{"formula": "ZrGeO4", "sg": "Cmmm", "experiment": "ZrGeO4 (I41/a): highest zone-centre phonon 802 cm⁻¹ (powder, Raman spectroscopy)", "xc": "DFT-LDA", "remark": "without LO-TO splitting", "highest zone-center phonon [cm⁻¹]": 799}